First-principles data

Calculations on Ca₂Ge (dicalcium germanide) (Pnma) with BEEF-vdW yield a unit-cell edge length a of 7.715 angstrom, a unit cell dimension b of 4.874 angstrom and a unit cell dimension c of 9.107 angstrom. Experiment gives Ca2Ge (Pnma) a = 7.734, b = 4.834, c = 9.069 Å (diffraction, on the paper's own axes). Calculations on α-trimagnesium dibismuthide with hybrid DFT (HSE06) yield a unit-cell edge length a of 4.669 angstrom and a unit cell dimension c of 7.367 angstrom. Measurements on it find a = 4.654, c = 7.388 Å (synchrotron powder XRD). Calculations on AsI₃ (arsenous iodide) (R3̄) with AM05 (remark: it relaxed far from the starting structure) yield a unit-cell edge length a of 7.202 angstrom and a unit cell dimension c of 35.240 angstrom. In experiments on it, a = 7.208, c = 21.436 Å (diffraction). Calculations on trigonal tellurium (P3₁21) with HSE06+D3 yield a unit-cell edge length a of 4.311 angstrom and a unit cell dimension c of 5.896 angstrom. In the lab, Te (P3121) shows a = 4.45, c = 5.91 Å (298 K). With vdW-DF-cx, we obtain for pyrite-type MnTe2 (Pa-3) a unit-cell edge length a of 6.454 angstrom. Experimentally, it has a = 6.951 Å (single crystal, single-crystal X-ray diffraction). Calculations on KB₆ (potassium hexaboride) (Pm3̄m) with PBE0 yield a unit-cell edge length a of 4.206 angstrom. In experiments on it, a = 4.232 Å. With SCAN, we obtain for LiCa₃OsO₆ (R3̄c) a unit-cell edge length a of 9.230 angstrom and a unit cell dimension c of 10.717 angstrom. As measured, LiCa3OsO6 (R-3c) has a = 9.274, c = 10.78 Å (290 K, diffraction). Calculations on orthorhombic barium diiodide (Pnma) with r²SCANh yield a unit-cell edge length a of 8.963 angstrom, a unit cell dimension b of 5.361 angstrom and a unit cell dimension c of 10.770 angstrom. When it is measured, a = 8.922, b = 5.304, c = 10.695 Å (diffraction, on the paper's own axes). With HSE06+D3, we obtain for AgAsSe₂ (R3̄m) a unit-cell edge length a of 3.825 angstrom and a unit cell dimension c of 19.255 angstrom. When AgAsSe2 (R-3m) is measured, a = 3.915, c = 20.376 Å (diffraction). Calculations on Ca₃Al₂Si₃O₁₂ (Ia3̄d) with r²SCAN+D3 yield a unit-cell edge length a of 11.806 angstrom. In the lab, it shows a = 11.851 Å (grossular, synthetic). With B3LYP, we obtain for Bi₂Ge₃O₉ (P6₃/m) a unit-cell edge length a of 7.135 angstrom and a unit cell dimension c of 10.204 angstrom. In the lab, it shows a = 7.006, c = 9.786 Å (diffraction). Calculations on InVO4 (Cmcm) with vdW-DF-cx yield a unit-cell edge length a of 5.768 angstrom, a unit cell dimension b of 8.497 angstrom and a unit cell dimension c of 6.630 angstrom. In experiments on it, a = 5.758, b = 8.53, c = 6.587 Å (powder X-ray diffraction, on the paper's own axes). With revPBE+D3, we obtain for C15 yttrium dialuminide a unit-cell edge length a of 7.745 angstrom. In the lab, YAl2 (Fd-3m) shows a = 7.86 Å (MgCu2 type (C15)). Calculations on ordered Ba₀.₅Sr₀.₅TiO₃ (Fm3̄m) with hybrid DFT (HSE06) yield a unit-cell edge length a of 7.875 angstrom. With DFT (LDA), we obtain for fct iron platinum a unit-cell edge length a of 2.678 angstrom and a unit cell dimension c of 3.598 angstrom. As measured, it has a = 2.719, c = 3.722 Å (CuAu type (L1_0), primitive tetragonal cell, c/a = 1.369). Calculations on FeOCl (iron(III) oxychloride) (Pmmn) with r²SCAN+D3 yield a unit-cell edge length a of 3.318 angstrom, a unit cell dimension b of 3.726 angstrom and a unit cell dimension c of 7.916 angstrom. As measured, it has a = 3.302, b = 3.78, c = 7.917 Å (diffraction, on the paper's own axes).